{"formula": "Mg3Sb2", "sg": "P-3m1", "experiment": "volume 26.18 Å³/atom (diffraction)", "xc": "r2SCAN+rVV10", "volume [Å³/atom]": 25.9}
{"formula": "orthorhombic Ca2InN4P", "sg": "Pmn21, no. 31", "xc": "hybrid DFT (HSE06)", "volume [Å³/atom]": 14.2}
{"formula": "Cd6PdO8", "sg": "Fm-3m", "xc": "DFT (r2SCAN)", "volume [Å³/atom]": 13.5}
{"formula": "CoScTe", "sg": "F-43m", "xc": "r2SCAN+rVV10", "volume [Å³/atom]": 18.0}
{"formula": "monoclinic VFe3Si2 (vanadium iron silicide)", "sg": "C2/m, no. 12", "xc": "DFT (r2SCAN)", "volume [Å³/atom]": 10.8}
{"formula": "Cr3Mn8Si8", "sg": "Pnma", "xc": "DFT (r2SCAN)", "volume [Å³/atom]": 12.3}
{"formula": "hexagonal intermetallic Mn3Pt", "sg": "P63/mmc, no. 194", "experiment": "Mn3Pt (Pm-3m): volume 14.08 Å³/atom (diffraction)", "xc": "DFT (r2SCAN)", "volume [Å³/atom]": 14.6}
{"formula": "monoclinic Ca2VN3 (calcium vanadium nitride)", "sg": "C2/c, no. 15", "experiment": "volume 14.09 Å³/atom (293 K, diffraction)", "xc": "r2SCAN+rVV10", "volume [Å³/atom]": 13.8}
{"formula": "orthorhombic intermetallic Ca2Sn2Bi", "sg": "Cmmm, no. 65", "case": "nonmagnetic calculation", "xc": "r2SCAN+rVV10", "volume [Å³/atom]": 29.0}
{"formula": "tetragonal YPt3Ge (yttrium platinum germanide)", "sg": "P4mm, no. 99", "xc": "r2SCAN+rVV10", "volume [Å³/atom]": 18.4}
{"formula": "rhombohedral NaO6SbSr3", "sg": "R-3c, no. 167", "xc": "r2SCAN+rVV10", "volume [Å³/atom]": 14.4}
{"formula": "cubic Sc2Zr2O7 (scandium zirconium oxide)", "sg": "Fd-3m, no. 227", "xc": "DFT (r2SCAN)", "volume [Å³/atom]": 12.1}